formula & space group & case & theory & average volume per atom [Å3/atom] & experimental value \\
\hline
V8WGe & C2/m, no. 12 & - & r2SCAN & 14 & - \\
cubic pyrochlore Ca2Os2O7 & - & - & r2SCAN & 12 & Ca2Os2O7 (Imma): volume 12.22 Å³/atom (diffraction) \\
Ca3Y2Sb4 & P21/c & - & r2SCAN & 30 & - \\
Mg2Al2O5 & Amm2, no. 38 & - & r2SCAN & 9 & - \\
Ba2LuTaO6 & Fm-3m & no spin & HSE06 & 15 & - \\
LaHfSbO5 & P-4, no. 81 & - & r2SCAN+rVV10 & 14 & - \\
FeRhO3 & P63/mmc, no. 194 & - & r2SCAN+U & 11 & - \\
Hf3NbFe2 & Fd-3m, no. 227 & - & r2SCAN & 18 & - \\
Ta3Ni2Ga & Fd-3m, no. 227 & - & r2SCAN & 15 & - \\
AgSi3As5 & P21/c, no. 14 & - & r2SCAN+rVV10 & 22 & - \\
α-ThSi2-type LaSi2 & - & - & r2SCAN & 22 & - \\
HgThMoSe6 & P1 & - & r2SCAN+rVV10 & 27 & - \\
BiAl3Te3 & C2221, no. 20 & - & r2SCAN+rVV10 & 32 & - \\
Cs4LiInSn3 & Cc & - & r2SCAN & 45 & - \\
In2SbSe5 & Cmmm, no. 65 & - & r2SCAN+rVV10 & 25 & - \\
BiAl3Te6 & P-1, no. 2 & - & r2SCAN+rVV10 & 34 & - \\
Ag2PtMoTe6 & P-3, no. 147 & - & r2SCAN+rVV10 & 26 & - \\
CdTe & Pm-3n, no. 223 & - & r2SCAN+rVV10 & 43 & CdTe (F-43m): volume 34.01 Å³/atom (diffraction) \\
MnPdGe2 & P21/m, no. 11 & - & r2SCAN & 16 & - \\
NbF3 & Ibam, no. 72 & - & r2SCAN & 17 & - \\
SrFe4Si2P2 & I4/mmm & - & r2SCAN & 14 & - \\
Mn2HfSnO6 & R3, no. 146 & - & r2SCAN+U+rVV10 & 12 & - \\
NbW3O8 & Fmmm, no. 69 & - & r2SCAN+U & 12 & - \\
MgTiTe & P3m1, no. 156 & - & r2SCAN+rVV10 & 28 & - \\